Simulation summary

Formula  Space group  Case  experiment  Functional  Remark  Result
magnesium oxide  -  +2.4% biaxial strain in the (001) plane  unstrained MgO (rocksalt, Fm-3m): highest zone-centre phonon 401 cm⁻¹ (powder, IR absorption)  PBEsol  without LO-TO splitting  highest Γ-point phonon frequency 445 cm-1
LaAlSi  I41md, No. 109  +1.2% biaxial strain in the (001) plane  -  revPBE  -  calculated bandgap energy 0.00 eV
Ni6BSi2  P-62m, No. 189  -  a = 6.105, c = 2.895 Å (Fe2P type)  PBE  -  cell parameter a 6.134 angstrom; unit cell dimension c 2.855 angstrom; volumetric mass density 7.481 g/cc; average nearest-neighbor distance ⟨d_NN⟩ 2.237 angstrom
ScGa2AlO6  R3, No. 146  -  -  MACE-MPA-0 (machine-learned potential)  -  B_0 185 GPa
covellite copper monosulfide  P63/mmc, No. 194  +1.2% uniaxial strain along [0001]  -  revPBE  -  calculated bandgap energy 0.00 eV
PbZnSSe  Pmm2  -  -  PBE  -  V/N 26.6 Å^3/atom
NiPtCd2Al8  P2/m  -0.75% biaxial strain in the (001) plane  -  PBEsol  -  V/N 17.9 Å^3/atom
YTiZr2  P3m1, No. 156  -  -  PBE  -  formation enthalpy 0.13 eV/atom
HfVS4  -  sheet  -  RPBE  -  calculated bandgap energy 0.00 eV
Th2Sb2SeS  P21/m  at 3 GPa  -  PET-OMat-S (machine-learned potential)  -  V/N 25.1 Å^3/atom
MoO3  -  sheet, -2% biaxial strain in its plane  -  WC  -  strain energy 8.696 meV per atom; mean in-plane 2D stress (positive = tensile) -4.172 N/m
In4NAs3  Pmm2  -1% biaxial strain in the (010) plane  -  CHGNet 0.3.0 (machine-learned potential)  -  V/N 25.3 Å^3/atom